| formula | symmetry | case | theory | remark | result | expt. |
|---|---|---|---|---|---|---|
| CoAl2 | Cmcm, No. 63 | - | PBEsol | - | crystal density 4.941 g/cc; average nearest-neighbor distance 2.475 angstrom; lattice constant a 3.338 angstrom; b-axis length 11.69 angstrom; c lattice constant 3.890 angstrom; mean distance between the cobalt site and the 12 closest atoms 2.628 angstrom | - |
| hexagonal PtSn | - | -1% [11-20] uniaxial strain | PBEsol | - | c lattice constant 5.445 angstrom; crystal density 13.03 g/cc; average nearest-neighbor distance 2.731 angstrom; minimum distance from Sn to its nearest neighbors 2.740 angstrom; distance from Sn to its farthest first-shell neighbor 2.741 angstrom; avg. transverse strain ε_T 0.393 % | unstrained PtSn (NiAs type, P63/mmc): a = 4.1, c = 5.43 Å; unstrained PtSn (niggliite, nickeline group, P63/mmc): density = 13.18 g/cm³ |
| Pb2ZrHfO6 | P4/mmm | - | PBEsol | - | crystal density 9.228 g/cc; average nearest-neighbor distance 2.228 angstrom; lattice constant a 5.834 angstrom; c lattice constant 4.125 angstrom; mean distance between the hafnium site and the 6 closest atoms 2.055 angstrom | - |
| SnZnTe2 | I4/mcm | - | PET-OMAD-S (machine-learned potential) | - | formation energy from the elements 0.1 eV atom⁻¹ | - |
| VFeCoGe | F-43m, No. 216 | - | PBEsol | - | net spin moment 0.5 μ_B/atom | VFeCoGe (alloy, Im-3m): saturation moment per atom = 0.4481 μB (100 K, magnetization isotherm to 3 T) |
| delta-WN | P-6m2 | -1% uniaxial strain along [1-100] | PET-OMat-S (machine-learned potential) | without LO-TO splitting | top zone-centre optical mode 394 cm⁻¹ | - |
| CuMg | Pm-3m, No. 221 | - | PBEsol | without LO-TO splitting | top zone-centre optical mode 244 cm⁻¹ | - |
| ordered Ba0.5Sr0.5TiO3 | Pm, No. 6 | under uniaxial strain of +3% in the [100] direction, other dimensions fixed | PBE | - | energy difference ΔE with respect to the unstrained lattice 3.052 meV atom⁻¹; σ (uniaxial, tension positive) 2.668 GPa | - |